ordered Ba0.5Ca0.5Te (No. 227) was studied in HSE06, where its theoretical smallest direct gap equals 2.11 eV and its theoretical SOC-corrected band gap equals 1.81 eV.

BaGeMgO4 (No. 173) was studied in HSE06, where its theoretical smallest direct gap equals 5.48 eV.

Cs3F7Mg2 (No. 139) was studied in HSE06, where its theoretical smallest direct gap equals 8.87 eV.

Within HSE06, Ca2HfO4 (No. 61) is found to have a theoretical smallest direct gap of 6.18 eV, a theoretical SOC-corrected band gap of 6.07 eV, a density of 5.55 g/cm³ and a formation energy ΔE_cp relative to the most competing phases of 29 meV/atom.

As measured, Cu3AsS4 (I-42m) has a band gap of 1.2 eV and a density of 4.4 g/cm³ (luzonite, specific gravity of mineral). Cu3AsS4 (I-42m) was studied in r2SCANh, where its theoretical smallest direct gap equals 0.91 eV, its density equals 4.52 g/cm³ and its formation energy ΔE_cp relative to the most competing phases equals -4 meV/atom.

As measured, Bi2O3 (α, monoclinic, P21/c) has a band gap of 2.8 eV. As measured, Bi2O3 (β, tetragonal, P-421c) has a band gap of 2.58 eV. Within HSE06, bismuth sesquioxide (No. 199) is found to have a theoretical smallest direct gap of 3.25 eV and a theoretical SOC-corrected band gap of 2.67 eV.

Within HSE06, GaRbS2 (No. 15) is found to have a theoretical smallest direct gap of 3.75 eV.

Experimentally, Bi2STe2 (R-3m) has a band gap of 0.22 eV (polycrystal, from the Seebeck coefficient against temperature). Within HSE06, Bi2STe2 (No. 165) is found to have a theoretical smallest direct gap of 0.96 eV.